Simulation summary

Formula & Space group & Method & Volume [Å^3/atom] & experiment \\
\hline
Rb5K2Te3 & I4/mmm & r2SCAN+rVV10 & 52.6 & - \\
FeGe$_{3}$O$_{8}$ & No. 65 & r2SCAN+U & 9.5 & - \\
CsLiNpS3 & Cmcm & r²SCAN & 27.3 & - \\
OsCrNa$_{2}$O$_{6}$ & No. 225 & r²SCAN & 10.8 & - \\
Ti$_{2}$Cs$_{2}$O$_{5}$ & No. 43 & r2SCAN+U & 21.9 & - \\
CaP$_{2}$O$_{4}$F$_{4}$ & No. 15 & r2SCAN+rVV10 & 12.8 & - \\
Ta$_{2}$LiNaO$_{6}$ & No. 162 & r²SCAN & 13.0 & - \\
Cs3CoO3(O3) & Ima2 & r2SCAN+U & 25.7 & - \\
C$_{4}$H$_{2}$S$_{4}$ & No. 1 & HSE06+D3 & 15.9 & - \\
FeGe & No. 12 & GGA-PBE & 13.8 & FeGe (P213): volume = 12.89 Å³/atom (diffraction) \\
BiPbO$_{2}$I & No. 107 & r2SCAN+rVV10 & 22.1 & - \\
RuNiLaBaO$_{6}$ & No. 146 & r²SCAN & 12.5 & - \\
NbTiLaO$_{6}$ & No. 5 & GGA-PBE & 13.4 & - \\
Nb$_{2}$ScFeO$_{8}$ & No. 13 & r2SCAN+U & 11.3 & - \\
MnLaBaO$_{4}$ & No. 107 & r2SCAN+U+rVV10 & 14.3 & - \\
AuCsCl$_{2}$F & No. 139 & GGA-PBE & 29.0 & - \\